{"compound": "tungsten molybdenum selenide (W₃MoSe₈)", "space_group": "P-6m2, #187", "method": "HSE06 hybrid DFT", "calculated smallest direct gap [eV]": 1.550}
{"compound": "O₇Sc₂SiTi", "space_group": "Cm, #8", "method": "r2SCANh", "calculated smallest direct gap [eV]": 5.512}
{"compound": "MoSeTe", "space_group": "P6₃mc, #186", "system": "biaxially strained by +1.5% in the (0001) plane, cell otherwise fixed", "method": "rev-vdW-DF2", "calculated smallest direct gap [eV]": 1.111}
{"compound": "magnesium cadmium zinc oxide (MgCd₃Zn₄O₈)", "space_group": "P3m1, #156", "system": "(0001) plane strained biaxially by +0.75%", "method": "DFT (PBE)", "remark": "doubtful: the gap is so narrow that the bands may be crossed or inverted", "calculated smallest direct gap [eV]": 0.046}
{"compound": "Tl2ZnZrS4", "space_group": "C2/m", "system": "+1% biaxial strain in the (001) plane", "method": "HSE06@PBE", "calculated smallest direct gap [eV]": 2.051}
{"compound": "AgH₄O₄Y", "space_group": "P2/m, #10", "method": "DFT-LDA", "calculated smallest direct gap [eV]": 1.432}
{"compound": "cadmium mercury sulfide (Cd₅HgS₆)", "space_group": "Cm, #8", "system": "(001) plane strained biaxially by +1.5%", "method": "AM05", "calculated smallest direct gap [eV]": 0.860}
{"compound": "bismuth scandium aluminum oxide (Bi₂ScAlO₆)", "space_group": "P4/mmm, #123", "method": "DFT (PBEsol)", "calculated smallest direct gap [eV]": 1.017}
{"compound": "Y2O3", "space_group": "P21/m", "method": "PBE0@PBE", "calculated smallest direct gap [eV]": 5.311, "measured": "Y2O3 (cubic, Ia-3): band gap 5.6 eV"}
{"compound": "GeSi3", "space_group": "P-4m2", "method": "HSE06 hybrid DFT", "calculated smallest direct gap [eV]": 1.232}
{"compound": "magnesium zinc oxide (MgZnO₂)", "space_group": "P-6m2, #187", "system": "under uniaxial strain of -0.8% in the [0001] direction", "method": "DFT (PBEsol)", "calculated smallest direct gap [eV]": 1.942, "measured": "MgZnO2 (alloy, P63mc): band gap 4.5 eV (film)"}
{"compound": "hafnium zirconium oxide (Hf₃ZrO₈)", "space_group": "Pmm2, #25", "system": "(100) plane strained biaxially by +1.6%", "method": "rev-vdW-DF2", "calculated smallest direct gap [eV]": 4.452}
{"compound": "BrClN₂Ti₂", "space_group": "Pmm2, #25", "system": "(001) plane strained biaxially by +0.75%", "method": "MS2", "calculated smallest direct gap [eV]": 0.927}
{"compound": "GaSbSe₂Te", "system": "free-standing 2D crystal", "method": "PW91", "remark": "doubtful: the gap is so narrow that the bands may be crossed or inverted", "calculated smallest direct gap [eV]": 0.869}
{"compound": "Bi₂GeTe₄", "system": "free-standing 2D crystal", "method": "HSE06@PBE", "calculated smallest direct gap [eV]": 1.016}
{"compound": "Tl2SnPbI6", "space_group": "P4/mmm", "method": "DFT (PBE)", "calculated smallest direct gap [eV]": 0.503}
{"compound": "GaIn₃S₂Se₂", "space_group": "P3m1, #156", "system": "(0001) plane strained biaxially by +1.5%", "method": "r2SCAN meta-GGA", "calculated smallest direct gap [eV]": 0.671}
{"compound": "potassium triselenide", "space_group": "Cmc2₁, #36", "method": "GLLB-SC", "calculated smallest direct gap [eV]": 1.645}
{"compound": "calcium titanium oxide", "space_group": "P4mm, #99", "method": "GW (G0W0@PBE)", "calculated smallest direct gap [eV]": 4.704, "measured": "CaTiO3 (orthorhombic perovskite, Pnma): smallest direct gap 3.5 eV (Gamma-Gamma, approximate)"}
{"compound": "ZrO2", "space_group": "Pca21", "system": "+2.25% uniaxial strain along [001], other dimensions held", "method": "PBE0@PBE", "calculated smallest direct gap [eV]": 6.680, "measured": "unstrained ZrO2 (monoclinic, P21/c): smallest direct gap 5.3 eV (electron energy loss spectroscopy)"}
{"compound": "SnSe2O6", "space_group": "Pa-3", "method": "optB86b-vdW", "calculated smallest direct gap [eV]": 2.669}
{"compound": "SeICl", "space_group": "R-3", "method": "PBE0@PBE", "calculated smallest direct gap [eV]": 2.371}
{"compound": "gallium aluminum antimonide (GaAlSb₂)", "space_group": "R3m, #160", "system": "ε = -2.25% along [0001], all other strain components zero", "method": "HSE06@PBE", "calculated smallest direct gap [eV]": 0.727}
{"compound": "BrCl₂Cs₃IK", "space_group": "P4/mmm, #123", "system": "under +1.5% shear between [001] and [100]", "method": "DFT (PBEsol)", "calculated smallest direct gap [eV]": 4.083}
{"compound": "In3GaN4", "space_group": "Cm", "method": "GW (G0W0@PBE)", "calculated smallest direct gap [eV]": 0.632}
{"compound": "In₄SSeTe₂", "space_group": "P3m1, #156", "system": "under uniaxial strain of +1% in the [11-20] direction", "method": "r2SCAN+rVV10", "calculated smallest direct gap [eV]": 0.248}
{"compound": "strontium dialuminate", "space_group": "C2/c, #15", "system": "ε = -3.6% along [100], all other strain components zero", "method": "DFT (PBEsol)", "calculated smallest direct gap [eV]": 3.933, "measured": "SrAl4O7 (C2/c): optical gap 5.11 eV (powder, doped with 15% Dy3+, combustion synthesis, UV absorption)"}
{"compound": "CMg₃Te", "space_group": "Pm-3m, #221", "system": "(001) plane strained biaxially by -2.4%", "method": "HSE06@PBE", "calculated smallest direct gap [eV]": 1.162}
{"compound": "magnesium tin zinc selenide (MgSn₂Zn₃Se₆)", "space_group": "P31m, #157", "method": "HSE06 hybrid DFT", "calculated smallest direct gap [eV]": 1.295}
{"compound": "PtS₅SeSn₂", "space_group": "Cm, #8", "system": "(100) plane strained biaxially by +3%", "method": "HSE06@PBE", "calculated smallest direct gap [eV]": 1.636}
{"compound": "scandium aluminate", "space_group": "R32, #155", "system": "at 8 GPa", "method": "DFT-LDA", "calculated smallest direct gap [eV]": 4.498}
{"compound": "lithium sodium tantalum oxide (LiNaTa₂O₆)", "space_group": "P4/mmm, #123", "method": "DFT (PBE)", "calculated smallest direct gap [eV]": 2.406}